When CaMgCd2Cl8 [P2/m, no. 10] (shear strain of +3.38% between the [010] and [100] directions) is calculated with r2SCAN+D3(BJ), the calculated band gap is 4.4 eV. We ran HSE06@PBE on PbGe3Si2N8 [C2, no. 5] and found that its calculated band gap is 2.7 eV. We ran RPBE+D3 on collinsite (Ca2MgH4P2O10) (biaxial ε∥ = +2%, (001) plane) and found that its calculated band gap is 5.8 eV. We ran HSE06@PBE on La2YAl3O9 [Cmmm, no. 65] and found that its calculated band gap is 5.0 eV. We ran HSE06@PBE on HfSn3S8 [P2/m, no. 10] and found that its calculated band gap is 0.9 eV. Experimentally, Si3N4 (amorphous) has a band gap of 5.0 eV (stoichiometric). We ran PBE+D3 on β-silicon nitride and found that its calculated band gap is 4.1 eV. We ran optB88-vdW on P4O4SeTe [C2/m, no. 12] (remark: doubtful: the gap is so narrow that the bands may be crossed or inverted) and found that its calculated band gap is 0.1 eV. When Hg4ZnTe5 [I-4m2] (+2.25% biaxial strain in the (110) plane) is calculated with DFT-LDA, the calculated band gap is 0.0 eV. When CdMgZn2Se4 [P-42m, no. 111] (biaxial ε∥ = +0.8%, (110) plane) is calculated with PBE+D3(BJ), the calculated band gap is 1.1 eV. Experiment gives FeSi (P213) a band gap of 0.05 eV (B20 (ε)). When epsilon-iron monosilicide [P213, no. 198] is calculated with HSE06 hybrid DFT (remark: doubtful: the step to a band edge, which was taken from another method's bands, may not hold here), the calculated band gap is 1.4 eV. As measured, unstrained TiAl (P4/mmm) has a band gap of 0 eV (metallic, no gap). We ran r2SCAN meta-GGA on TiAl [P4/nmm] (-1% uniaxial strain along [100]) and found that its calculated band gap is 0.0 eV. In the lab, SnSSe (alloy, P-3m1) shows a band gap of 1.59 eV (nanostructure, diffuse reflectance). When SnSSe [Cm, no. 8] (-1% [010] uniaxial strain) is calculated with DFT-LDA, the calculated band gap is 0.5 eV. When AgAuB2C2 [P-3m1, no. 164] is calculated with r2SCAN+rVV10, the calculated band gap is 0.0 eV. Experimentally, unstrained Y2O3 (Ia-3) has a band gap of 5.6 eV (approximate). We ran HSE06+D3(BJ)-ATM on yttrium(III) oxide [Pbcn, no. 60] (using the In2O3 cell parameters) and found that its calculated band gap is 6.2 eV. We ran PBE0@PBE on Ga2SeS [P3m1, no. 156] and found that its calculated band gap is 2.5 eV. We ran HSE06@PBE on CdZnTe2 [P-4m2, no. 115] and found that its calculated band gap is 1.5 eV. When In2BrI [Cm, no. 8] (under biaxial strain of +2% in the (001) plane, other dimensions fixed) is calculated with DFT-LDA, the calculated band gap is 0.7 eV. When MgHF [F-43m, no. 216] is calculated with GW (G0W0 from PBE), the calculated band gap is 7.1 eV. In experiments on unstrained CdSnO3 (ilmenite, R-3), the band gap is 3.07 eV. We ran HSE06@PBE on ilmenite cadmium metastannate [R-3, no. 148] (biaxial ε∥ = -1.5%, (0001) plane) and found that its calculated band gap is 2.8 eV. When AuCuO [Cmme] is calculated with GGA-PBE, the calculated band gap is 0.2 eV. When AuCuSn8 [C222] (+2% uniaxial strain along [100], other dimensions held) is calculated with r2SCAN meta-GGA, the calculated band gap is 0.0 eV. We ran GW (G0W0 from PBEsol) on half-Heusler TiPtGe [F-43m, no. 216] (under biaxial strain of +1.6% in the (001) plane, other dimensions fixed) and found that its calculated band gap is 1.2 eV. We ran r2SCAN+rVV10 on YIn4N5 [Immm, no. 71] and found that its calculated band gap is 0.4 eV. In the lab, Cu2O (Pn-3m) shows a band gap of 2.0 eV (0 K). We ran PBEsol+D3(BJ) on cuprite (dicopper oxide) and found that its calculated band gap is 0.6 eV.